{"formula": "HgO", "sg": "P3221", "case": "+1.5% biaxial strain in the (11-20) plane", "xc": "BLYP+D3(BJ)", "calculated band gap [eV]": 1.30, "experimental value": "unstrained HgO (Pnma): band gap 1.9 eV (powder)"}
{"formula": "TaV2C2", "sg": "Immm", "xc": "DFT-LDA", "calculated band gap [eV]": 0.00}